Calculated properties

sodium lanthanum antimonide Na6LaSb3 [No. 166] by HSE06 => formation energy from the elements -0.66 eV/atom
lithium tantalum oxide LiTaO2 [No. 194], temperature: 300 by r²SCAN => c-axis lattice thermal conductivity at 300 K from the Boltzmann transport equation with r2SCAN 8.07 W/m·K
silver(II) oxide (AgO) [No. 131] by r²SCAN => calculated electronic band gap 0.00 eV [observed: AgO (P21/c): band gap 1.1 eV (upper end of a quoted experimental range)]
molybdenum ruthenium boride MoRuB4 [No. 187] by r²SCAN => modulus of elasticity in shear 218 GPa, Young modulus 528 GPa
nickel indium nitride Ni3InN [No. 221] by r²SCAN => V/N 11.3 Å³/atom
Zn2GeP2Se [No. 119] by r²SCAN => modulus of elasticity in shear 44 GPa, Young modulus 110 GPa
elpasolite-type FeLiK2F6 [No. 225] by r²SCAN => ρ 3.33 g/cm^3, energy relative to the most stable decomposition products -24 meV atom⁻¹, cohesive energy Ec 4.31 eV/atom
Tl4MgNb2O8 [C2/m] by HSE06 => calculated electronic band gap 3.13 eV
cadmium iron selenide Cd3FeSe4 [No. 25], (122) face by r²SCAN => E_surf 0.36 J m⁻²
BeSi2O5 [P2/c] by r²SCAN (remark: the crystal is unstable) => energy released on reaction with ice 0.68 eV per molecule
actinium gallium oxide AcGaO3 [No. 167] by r2SCANh => calculated minimum direct band gap 4.96 eV, calculated SOC-corrected band gap 4.82 eV, ρ 9.37 g/cm^3, energy relative to the most stable decomposition products -50 meV atom⁻¹
lead platinum oxide PbPt6O8 [No. 200] by r²SCAN => K0 201 GPa
wurtzite zinc sulfide by r²SCAN => ρ 4.13 g/cm^3, energy relative to the most stable decomposition products -597 meV atom⁻¹, cohesive energy Ec 3.19 eV/atom [observed: density 4.09 g/cm³ (wurtzite 2H, X-ray density); ZnS (phase not stated): cohesive energy 3.18 eV per atom (heats of formation)]
(40-41) Hf3YO3N3 surface [No. 148] by r²SCAN => E_surf 1.27 J m⁻²
yttrium cobalt iridium hydride Y2CoIrH12 [No. 166] by HSE06 => calculated electronic band gap 2.54 eV
scandium magnesium boride Sc2MgB6 [No. 51] by r²SCAN => formation energy from the elements -0.66 eV/atom
cesium copper gold oxide Cs2CuAuO2 [No. 136] by r2SCAN+U => net magnetic moment μ 0.00 μB/atom
tantalum triselenide (TaSe3) [No. 11] by r2SCAN+rVV10 => ρ 7.69 g/cm^3, energy relative to the most stable decomposition products 16 meV atom⁻¹, cohesive energy Ec 4.82 eV/atom, DOS at EF 0.18 per eV per atom
Pd2Te3 [P63/mmc] by rev-vdW-DF2 => ρ 8.43 g/cm^3, energy relative to the most stable decomposition products 10 meV atom⁻¹, DOS at EF 0.56 per eV per atom
hafnium indium gallium carbide Hf4InGaC2 [No. 187] by PBEsol => net magnetic moment μ 0.00 μB/atom
sodium aluminum silicide NaAlSi5 [No. 36] by r2SCAN+rVV10 => K0 75 GPa
zirconium titanium oxide ZrTi2O3 [No. 189] by r2SCAN+U => maximum atomic magnetic moment μ_max 0.72 Bohr magnetons, saturation magnetization 0.00 T, abs((N_↑ − N_↓)/(N_↑ + N_↓)) at EF 0.00 %, FM stabilisation energy against the most favourable competing order -68 meV per magnetic atom
Ca2Mg2Cu6Zn9 intermetallic [No. 166] by r²SCAN => net magnetic moment μ 0.00 μB/atom
NiCuAl3 intermetallic [No. 63] by r²SCAN => K0 131 GPa